DFT results

Experiment gives unstrained SnAs (Fm-3m) a resistivity of 50 μΩ cm (298 K).
Task: estimate the r2SCAN meta-GGA result for NaCl-type tin arsenide (+1% uniaxial strain along [001]).
Answer: intrinsic resistivity at 300 K 10.1 μΩ-cm

Task: estimate the DFT (PBEsol) result for ε-Ti2N (space group P42/mnm) (+0.8% uniaxial strain along [110]).
Answer: intrinsic resistivity at 300 K 21.8 μΩ-cm

Task: estimate the DFT (PBEsol) result for C15 HfW2 (space group Fd-3m).
Answer: intrinsic resistivity at 300 K 11.1 μΩ-cm

Task: estimate the r2SCAN meta-GGA result for Nb₃Ir (space group Pm3̄n).
Answer: intrinsic resistivity at 300 K 30.0 μΩ-cm

Task: estimate the DFT (PBEsol) result for NaAlGa (space group P4/nmm) (remark: doubtful).
Answer: intrinsic resistivity at 300 K 21.2 μΩ-cm

Task: estimate the r2SCAN meta-GGA result for InTe (space group Fm-3m) (-3% biaxial strain in the (111) plane, other dimensions held).
Answer: intrinsic resistivity at 300 K 16.7 μΩ-cm

As measured, PdCu (Pm-3m) has a resistivity of 5.48 μΩ cm (polycrystal, 295 K, resistometry).
Q: What does DFT (PBEsol) give for B2 PdCu (space group Pm3̄m) (remark: doubtful)?
A: The intrinsic resistivity at 300 K is 4.4 μΩ-cm.

As measured, unstrained ScAs (Fm-3m) has a resistivity of 219 μΩ cm (powder, 300 K, four-lead).
Q: What does r2SCAN meta-GGA give for rock-salt scandium arsenide (+2% biaxial strain in the (001) plane, other dimensions held)?
A: The intrinsic resistivity at 300 K is 22.0 μΩ-cm.

Q: What does DFT (PBEsol) give for WHfN₂ (space group P6̄m2) (on the lattice of WMoN2)?
A: The intrinsic resistivity at 300 K is 21.1 μΩ-cm.

Task: estimate the DFT (PBEsol) result for CoAgAl₃ (space group P3m1).
Answer: intrinsic resistivity at 300 K 7.5 μΩ-cm

Q: What does r2SCAN meta-GGA give for TiRu₂Al (space group Fm3̄m) (on the lattice of TiNi2Al)?
A: The intrinsic resistivity at 300 K is 16.9 μΩ-cm.

As measured, unstrained TiC (Fm-3m) has a resistivity of 58.8 μΩ cm (298 K).
Q: What does r2SCAN meta-GGA give for rock-salt titanium carbide (space group Fm3̄m) (+0.8% biaxial strain in the (001) plane)?
A: The intrinsic resistivity at 300 K is 12.5 μΩ-cm.

Task: estimate the DFT (PBEsol) result for TaWCo₆ (space group P6̄m2).
Answer: intrinsic resistivity at 300 K 14.8 μΩ-cm

In the lab, unstrained HfB2 (hexagonal, P6/mmm) shows a resistivity of 9 μΩ cm.
Q: What does r2SCAN meta-GGA give for hafnium diboride (HfB₂) (space group P6/mmm) (on the lattice of TiB2)?
A: The intrinsic resistivity at 300 K is 3.0 μΩ-cm.

In experiments on HfC (Fm-3m), the resistivity is 40 μΩ cm (cubic, 293 K).
Q: What does r2SCAN meta-GGA give for rock-salt hafnium carbide (space group Fm3̄m)?
A: The intrinsic resistivity at 300 K is 13.1 μΩ-cm.

Measurements on unstrained YB2 (P6/mmm) find a resistivity of 39 μΩ cm (298 K).
Task: estimate the r2SCAN meta-GGA result for AlB2-type yttrium diboride (-3.6% biaxial strain in the (0001) plane, other dimensions held).
Answer: intrinsic resistivity at 300 K 12.1 μΩ-cm

Q: What does DFT (PBEsol) give for TiWCo6 (space group P-6m2)?
A: The intrinsic resistivity at 300 K is 13.1 μΩ-cm.

Q: What does DFT (PBEsol) give for Nb₂ZrC₃ (space group P3̄m1) (on the lattice of Hf2ZrC3)?
A: The intrinsic resistivity at 300 K is 36.1 μΩ-cm.

Q: What does DFT (PBEsol) give for AgCu₂Al (space group P3̄m1)?
A: The intrinsic resistivity at 300 K is 5.8 μΩ-cm.

As measured, Re (hcp, P63/mmc) at ambient pressure has a resistivity of 19.3 μΩ cm (293 K).
Task: estimate the r2SCAN meta-GGA result for hexagonal close-packed rhenium (at 10 GPa).
Answer: intrinsic resistivity at 300 K 12.7 μΩ-cm

Q: What does DFT (PBEsol) give for CaCu₅ (space group P6/mmm)?
A: The intrinsic resistivity at 300 K is 5.6 μΩ-cm.

Experiment gives unstrained Lu (hexagonal, P63/mmc) a resistivity of 58.2 μΩ cm (290 to 300 K).
Task: estimate the DFT (PBEsol) result for hcp lutetium (+2% biaxial strain in the (0001) plane).
Answer: intrinsic resistivity at 300 K 36.6 μΩ-cm

In the lab, Ni3Si (Pm-3m) shows a resistivity of 93 μΩ cm (293 K).
Task: estimate the DFT (PBEsol) result for trinickel silicide (Ni₃Si) (space group Pm3̄m) (remark: doubtful).
Answer: intrinsic resistivity at 300 K 36.2 μΩ-cm

In the lab, ZrCu (amorphous) shows a resistivity of 178 μΩ cm (metallic glass).
Q: What does DFT (PBEsol) give for ZrCu (space group P4/nmm)?
A: The intrinsic resistivity at 300 K is 16.9 μΩ-cm.